Simulation summary

r2SCAN predicts that Ag2MgBa3 [P4/mmm] has a density of states within about 0.4 eV of the Fermi level of 0.866 states/eV per atom.
LDA gives PtPd3Si4 [Pm] a calculated band gap of 0.00 eV.
r2SCAN gives a (100)-oriented SnGe5 surface [Cmc2_1] (12.3 Å film with H-terminated surfaces) an ionization energy of 4.46 eV.
HSE06 gives the (101) surface of rutile SnO2 [P42/mnm] (8.0 Å film) a calculated smallest direct gap of 2.280 eV. Experimentally, bulk SnO2 (P42/mnm) has a band gap of 3.6 eV (300 K, optical).
r2SCAN gives ZrAuGa [P-6m2] a lattice constant a of 4.344 Å, a lattice constant c of 6.794 Å, a density of 10.71 g/cm³, a mean distance to the nearest neighbour of 2.671 Å and a shortest distance between two atoms of 2.562 Å.
PBEsol predicts that the point defect Zn_{Ga} in Ga3RuMg2 [R-3m] (sublattice concentration 1/12) has a density of states within about 0.4 eV of the Fermi level of 0.392 states/eV per atom.
r2SCAN gives P substituting for Si in SiSb4Te7 [P-3m1] (1 in 4) a calculated gap between filled and empty levels of 0.000 eV.
TASK predicts that the point defect Sn_{Sb} in Cu2SrAsSb [P4/nmm] (sublattice concentration 1/8) has a density of states within about 0.4 eV of the Fermi level of 0.324 states/eV per atom.
PBEsol predicts that a (110)-oriented HfFe2F8 surface [I-42m] (10.4-Å-thick slab) (remark: doubtful: the cell isn't fully relaxed) has a net magnetic moment of 0.73 μB/atom.
rev-vdW-DF2 predicts that a (100)-oriented Cd2SrGe2 surface [I4/mmm] (4.5-Å-thick slab) has a work function of 3.49 eV.
HISS+SOC predicts that a (11-20)-oriented TlAg2NaSe2 surface [P-3m1] (4.5-Å-thick slab) has an ionization energy of 4.93 eV.
OFR2 predicts that In2PdPtBa [P4/nmm] (remark: doubtful) has a density of states within about 0.2 eV of the Fermi level of 0.623 states/eV per atom.
HSE06 predicts that the (110) surface of Ca2Ge3O8 [C2/m] (10.3 Å film) has an electron affinity of 2.86 eV.
PET-OMat-S (machine-learned potential) gives Ni2TiMgSb2 [I-42d] a bulk modulus of 104 GPa.
r2SCAN predicts that Fe4Mn [Fmmm] has a density of states within about 0.2 eV of the Fermi level of 0.634 states/eV per atom, a spin polarisation near the Fermi level of 13.51 % and a largest spin moment on one atom of 2.526 μB.
SevenNet-0 (machine-learned potential) predicts that TiMnCoGe [F-43m] has a formation energy of -0.44 eV/atom.